Calculated properties

compound & space group & case & method & remark & result & measured \\
\hline
cubic Ti$_{2}$C & - & - & MS-PBEl & - & density of states within about 0.4 eV of the Fermi level 0.524 states/eV per atom & - \\
HfZrAl & No. 194 & - & HSE06 & - & bulk modulus 113 GPa & - \\
CsKNaLuF6 & I-4 & - & SG4 & - & formation energy -3.21 eV/atom & - \\
ordered Sc$_{0.2}$Al$_{0.8}$N & No. 119 & - & r²SCAN+rVV10 & doubtful & hole mass (harmonic mean over directions) 1.304 m_e & - \\
2H-SnS$_{2}$ & No. 164 & - & HSE06+D3(BJ) & - & computed band gap 2.34 eV & band gap 2.3 eV (hexagonal) \\
KBe2BO3F2 & R32 & - & r²SCAN+D3(BJ) & - & mean electronic relative permittivity 2.147; long-wavelength refractive index (mean over directions) 1.465; birefringence (extraordinary less ordinary index) -0.080 & refractive index 1.492 (at 400 nm, in the basal plane), size of the birefringence 0.088 (at 400 nm, optically negative) \\
RaS$_{2}$ & No. 15 & (001) biaxial strain, ε = +1.6% & PBEsol & - & energy relative to the unstrained cell 2.118 meV/atom; mean in-plane stress, positive in tension 0.691 GPa & - \\
CuGaSe$_{2}$ & No. 156 & - & HSEsol & - & lowest optical phonon at the zone centre (negative if imaginary) 46.09 cm⁻¹ & - \\
ordered MgSe$_{0.5}$Te$_{0.5}$ & No. 166 & under uniaxial strain of +0.5% in the [1-100] direction & r2SCAN & - & lattice constant a 4.051 Å; lattice constant c 19.77 Å; density 4.539 g/cm³; mean distance to the nearest neighbour 2.824 Å; shortest distance from Se to its first shell of neighbours 2.792 Å; longest distance from Se to its first shell of neighbours 2.805 Å & - \\
AgCuZnSnTe$_{4}$ & No. 82 & - & PBEsol & - & lowest optical phonon at the zone centre (negative if imaginary) 39.33 cm⁻¹; mean lattice thermal conductivity at 300 K 4.061 W/(m K); lattice thermal conductivity across the c axis at 300 K 4.220 W/(m K); lattice thermal conductivity along the c axis at 300 K 3.744 W/(m K); mean lattice thermal conductivity at 300 K with a single isotope of each element 4.107 W/(m K) & - \\
SeTe$_{2}$ & No. 1 & (001) biaxial strain, ε = +0.5% & LDA & - & volume 29.2 Å³/atom & - \\
ScZr4Al & Cmmm & - & r2SCAN & - & volume 22.0 Å³/atom & - \\
ordered Sc$_{0.5}$Ga$_{0.5}$N & No. 129 & - & LDA & - & volume 10.1 Å³/atom & - \\
ordered In$_{0.2}$Al$_{0.8}$Sb & No. 119 & - & HSE06 & - & computed smallest direct gap 1.656 eV; hole mass (harmonic mean over directions) 0.196 m_e; shear modulus (Hill average) 30.68 GPa; Young's modulus (Hill average) 77.32 GPa; elastic constant C11 100.1 GPa; elastic constant C12 22.00 GPa & - \\
ordered Mg$_{0.4}$Zn$_{0.2}$Cd$_{0.4}$O & No. 44 & - & PBEsol & doubtful & mean electronic relative permittivity 4.960; long-wavelength refractive index (mean over directions) 2.227 & - \\
ordered Sn$_{0.25}$Si$_{0.75}$ & No. 187 & under uniaxial strain of -0.5% in the [0001] direction & r2SCAN & - & mean transverse strain 0.075 % & - \\
B1 ScN & - & (110) biaxial strain, ε = +3% & HSE06 & - & computed smallest direct gap 1.821 eV; energy relative to the unstrained cell 30.70 meV/atom; mean in-plane stress, positive in tension 13.85 GPa & unstrained ScN (rock-salt, Fm-3m): smallest direct gap 2.1 eV \\
GeHfO3 & R3m & - & PBEsol & - & lowest optical phonon at the zone centre (negative if imaginary) 160.8 cm⁻¹; mean electronic relative permittivity 4.927; long-wavelength refractive index (mean over directions) 2.220; birefringence (extraordinary less ordinary index) -0.089 & - \\
Al$_{2}$Si$_{2}$S$_{3}$O$_{3}$ & No. 1 & - & vdW-DF3-opt1 & doubtful: the cell and its end members may not have kept one structure & energy of mixing from AlSiO3 and AlSiS3 in the P-31m structure 99.08 meV/atom & - \\
Pd$_{2}$AuAl & No. 123 & - & HSE06 & - & volume 15.1 Å³/atom & - \\
Zr$_{4}$AgGa & No. 97 & - & r2SCAN & - & density of states within about 0.2 eV of the Fermi level 1.028 states/eV per atom & - \\
ZnV$_{2}$O$_{6}$ & No. 5 & - & PBEsol & - & lattice constant a 9.893 Å; lattice constant b 3.606 Å; lattice constant c 6.735 Å; density 3.654 g/cm³; mean distance to the nearest neighbour 1.733 Å; β of the conventional cell 95.35 ° & - \\
NaScIn$_{2}$Cl$_{6}$ & No. 146 & - & PET-MAD-S 1.6 (machine-learned potential) & - & lowest optical phonon at the zone centre (negative if imaginary) 28.00 cm⁻¹ & - \\
TaWS$_{4}$ & No. 187 & - & MACE-MPA-0 (machine-learned potential) & doubtful: it includes the strain energy of another functional's geometry & formation energy -0.90 eV/atom & - \\
SiGe$_{5}$ & No. 44 & - & r2SCAN & - & lowest optical phonon at the zone centre (negative if imaginary) 86.09 cm⁻¹ & - \\
BaPdO$_{3}$ & No. 12 & - & PBEsol & - & bulk modulus 83 GPa & - \\
In2Sb2S3Se3 & R3m & on the lattice of Bi2Sb2S3Se3 & rVV10 & - & computed smallest direct gap 0.981 eV & - \\
Au$_{3}$Cu & No. 123 & - & r2SCAN & - & formation energy -0.04 eV/atom & Au3Cu (phase not stated): formation enthalpy -16.1 kJ/mol (298 K) \\
Pb$_{3}$SnSe$_{4}$ & No. 12 & - & r2SCAN & - & highest zone-centre vibration of the computed cell 143.7 cm⁻¹ & - \\
Cs$_{3}$KGaI$_{5}$ & No. 1 & - & PET-MAD-S 1.6 (machine-learned potential) & - & shear modulus (Hill average) 4.30 GPa; Young's modulus (Hill average) 10.95 GPa; highest zone-centre vibration of the computed cell 106.2 cm⁻¹; energy of mixing from K4GaI5 and Cs4GaI5 in the I4 structure 7.089 meV/atom; Poisson's ratio (Hill average) 0.273; longitudinal speed of sound in a polycrystal 1.946 km/s & - \\
Mn$_{2}$RuAl$_{3}$ & No. 123 & - & PBEsol & - & density of states within about 0.4 eV of the Fermi level 0.752 states/eV per atom; spin polarisation near the Fermi level -56.17 %; largest spin moment on one atom 2.035 μB & - \\
CaCuPtSi$_{2}$ & No. 119 & (001) biaxial strain, ε = -1.2% & HSE06 & - & volume 16.6 Å³/atom & - \\